Simulation summary

crystal; symmetry; case; theory; remark; result; experimental value
AgCuAl2; P-6m2; +3% biaxial strain in the (10-10) plane; DFT (PBEsol); -; "density of states within about 0.2 eV of the Fermi energy 0.266 states/eV per atom; average electron speed at the Fermi level 8.490 10⁵ m/s; E(ε) − E(0) 16.28 meV atom⁻¹; average in-plane stress (tensile positive) 5.639 GPa"; -
SnAl3; Cmmm; -; r2SCAN meta-GGA; -; density of states within about 0.2 eV of the Fermi energy 0.435 states/eV per atom; -
hexagonal Ni2Cu2CdGe; No. 187; -; DFT (PBE); -; "unit-cell edge length a 4.271 Å; cell length c 5.148 Å; density 8.771 g/cm^3; average distance from each atom to its closest neighbor 2.488 Å"; -
orthorhombic CsInCl2; No. 63; at the lattice parameters of CsNaCl2; r2SCAN meta-GGA; -; conduction-band effective mass 0.70 m₀; -
monoclinic CdHg2Te3; No. 5; ε_[100] = -1.5%, uniaxial; MACE-MPA-0 (machine-learned potential); -; "E(ε) − E(0) 0.600 meV atom⁻¹; uniaxial normal stress (compression negative) -0.368 GPa"; -
Se; P3121; -; HSE06 hybrid DFT; -; calculated smallest valence-to-conduction band gap at the same k-point 1.087 eV; smallest direct gap = 1.95 eV (at an unstated temperature)
cubic perovskite BaTiO3; -; under biaxial strain of -1.2% in the (001) plane; SCAN; -; average volume per atom 12.5 Å³ per atom; unstrained BaTiO3 (Pm-3m): volume = 12.89 Å³/atom (diffraction)
hexagonal Ti3V2Si3; No. 193; under biaxial strain of +1.5% in the (10-10) plane; r2SCAN meta-GGA; -; "cell length c 4.999 Å; density 4.705 g/cm^3; average distance from each atom to its closest neighbor 2.535 Å; d_min(Ti–first shell) 2.536 Å; maximum distance from Ti to its first-shell neighbors 3.181 Å; relative change in the (10-10) interplanar spacing -0.978 %"; -
AlB2-type YB2; -; under biaxial strain of +2.4% in the (0001) plane; DFT (PBE); without LO-TO splitting; maximum zone-center phonon frequency (no LO-TO splitting) 584 cm⁻¹; -
tetragonal FePtNi6; No. 123; under biaxial strain of +4.5% in the (001) plane; DFT (PBEsol); -; average volume per atom 11.4 Å³ per atom; -
monoclinic Fe3Ni3Se4; No. 8; -; DFT (PBE); doubtful: it includes the strain energy of another functional's geometry; formation energy per atom -0.06 eV atom⁻¹; -
orthorhombic ZnSn5Se6; No. 35; -; DFT-LDA; -; density of states within about 0.4 eV of the Fermi energy 0.212 states/eV per atom; -